{"compound": "β-SiC (110) surface", "system": "12.4 Å film, hydrogen-capped", "method": "PBE", "surface energy relative to the bulk and H2 molecules [J/m²]": -0.091}
{"compound": "Hf₂RuNi", "space_group": "P4/mmm", "method": "PBEsol", "lattice constant a [Å]": 3.173, "lattice constant c [Å]": 6.389, "density [g/cm³]": 13.34, "mean distance to the nearest neighbour [Å]": 2.747, "shortest distance between two atoms [Å]": 2.740}
{"compound": "LiC", "space_group": "Immm", "system": "(010) surface, 7.2 Å film", "method": "PET-MAD-S 1.6 (machine-learned potential)", "surface energy [J/m²]": 0.97}
{"compound": "C14 Laves phase KAu2", "space_group": "P63/mmc", "system": "(10-10) surface, 10.0 Å film", "method": "PW91", "remark": "doubtful: it includes the strain energy of another functional's geometry", "surface energy [J/m²]": 0.33}
{"compound": "Mg4Si3GeN8", "space_group": "P1", "method": "PET-MAD-S 1.6 (machine-learned potential)", "transverse speed of sound in a polycrystal [km/s]": 5.494, "elastic Debye temperature [K]": 818.3}
{"compound": "Mg3Zn2O5", "space_group": "R-3m", "system": "neutral Zn vacancy, 40-atom cell", "method": "PBEsol", "mean outward shift of the defect site's first shell of neighbours [Å]": 0.100, "largest shift of a host atom [Å]": 0.127}
{"compound": "MoPt2-type VPt₂ (010) surface", "system": "5.7 Å film", "method": "PET-OMat-S (machine-learned potential)", "surface energy [J/m²]": 2.53}
{"compound": "CuSnO₂", "space_group": "P4mm", "method": "PBE+D3(BJ)", "volume [Å³ per atom]": 15.0}
{"compound": "WGeSi (010) surface", "space_group": "Fmm2", "system": "20.9 Å film", "method": "PBE", "mean distance to the nearest neighbour [Å]": 2.598, "distance between the film's outermost nuclei [Å]": 19.20, "shortest distance between two atoms [Å]": 2.519}
{"compound": "In2NAs", "space_group": "R3m", "system": "neutral As vacancy, 28-atom cell, from the pure elements", "method": "PET-OMAD-S (machine-learned potential)", "formation energy [eV]": -0.28}
{"compound": "Co", "space_group": "Fm-3m", "system": "(111) surface, 10.0 Å film", "method": "EAM (force field)", "surface energy [J/m²]": 2.33, "experiment": "Co (Fm-3m): mean surface energy = 2.282 J/m² (high temperature, near melting point)"}
{"compound": "GaAl₂PAs₂", "space_group": "Cm", "method": "PBEsol", "formation energy [eV per atom]": -0.43}
{"compound": "HfO₂ (100) surface", "space_group": "P4₂/nmc", "system": "10.8 Å film", "method": "MACE-MPA-0 (machine-learned potential)", "surface energy [J/m²]": 1.01}
{"compound": "As₂Se₃", "space_group": "C2/m", "system": "2D form, 4 layers", "method": "rev-vdW-DF2", "electron affinity [eV]": 4.57}
{"compound": "epsilon-GaSe", "system": "2D form, 2 layers", "method": "HSE06@PBE", "ionization potential [eV]": 5.83, "experiment": "GaSe (P-6m2): ionisation energy = 5.4 eV (ultraviolet photoemission in ultrahigh vacuum)"}
{"compound": "HfZrTi₂O₈ (100) surface", "space_group": "I4̄m2", "system": "10.2 Å film", "method": "HSE06", "ionization potential [eV]": 8.08}
{"compound": "LaIrP", "space_group": "I41md", "system": "(110) surface, 5.8 Å film", "method": "r2SCAN", "density of states within about 0.2 eV of the Fermi level [states/eV per atom]": 0.413}
{"compound": "PdCo₂Si₆ (101̄0) surface", "space_group": "P3̄m1", "system": "13.1 Å film", "method": "CHGNet 0.3.0 (machine-learned potential)", "surface energy [J/m²]": 1.08}
{"compound": "Pb₃S₂Se", "space_group": "I4/mmm", "method": "MACE-MPA-0 (machine-learned potential)", "volume [Å³ per atom]": 28.3}
{"compound": "Li₂GaPTe (110) surface", "space_group": "P4/mmm", "system": "10.2 Å film", "method": "r2SCAN", "remark": "doubtful: it includes the strain energy of another functional's geometry", "surface energy [J/m²]": 0.28}
{"compound": "2H-BaCoO₃", "space_group": "P6₃/mmc", "method": "WC", "net magnetic moment [μB per atom]": 0.20}
{"compound": "RuNi₃ (100) surface", "space_group": "Pmmn", "system": "8.2 Å film", "method": "PBEsol", "surface energy [J/m²]": 2.35}
{"compound": "zinc-blende ZnSe", "system": "neutral selenium-site vacancy (V_Se), 32-atom cell, Zn-rich", "method": "PET-OMat-S+D3(BJ) (machine-learned potential)", "formation energy [eV]": 2.26}
{"compound": "Ge5Si", "space_group": "P-3m1", "method": "HSE06", "computed widest gap near the Fermi level [eV]": 0.638, "computed gap between filled and empty levels [eV]": 0.638}
{"compound": "Ba₃SrF₄Cl₄", "space_group": "I4mm", "method": "SevenNet-l3i5+D3(BJ) (machine-learned potential)", "bulk modulus [GPa]": 44}
{"compound": "MgTiO₃", "space_group": "P1̄", "system": "neutral magnesium self-interstitial (Mgᵢ), 30-atom cell, from the pure elements", "method": "MACE-MPA-0 (machine-learned potential)", "formation energy [eV]": 0.00}
{"compound": "Ge3Si3N8", "space_group": "C2", "system": "neutral Cu interstitial, 28-atom cell", "method": "PBEsol", "computed widest gap near the Fermi level [eV]": 1.619, "computed gap between filled and empty levels [eV]": 0.000}
{"compound": "Ba2MgInSi2", "space_group": "Pmm2", "method": "PBEsol", "density of states within about 0.4 eV of the Fermi level [states/eV per atom]": 0.489}
{"compound": "full-Heusler Co₂ZrGa (110) surface", "space_group": "Fm3̄m", "system": "8.5 Å film", "method": "r2SCAN", "net magnetic moment [μB per atom]": 0.31}
{"compound": "CoCuAl₂", "space_group": "P4/mmm", "method": "PBEsol", "formation energy [eV per atom]": -0.43}
{"compound": "Au₅CuSn₆", "space_group": "P3̄m1", "method": "PET-OMAD-S (machine-learned potential)", "lowest optical phonon at the zone centre (negative if imaginary) [cm⁻¹]": 29.84}
{"compound": "Na₂TaNbO₆ (112̄0) surface", "space_group": "R3̄", "system": "11.1 Å film", "method": "PBE", "electron affinity [eV]": 3.60}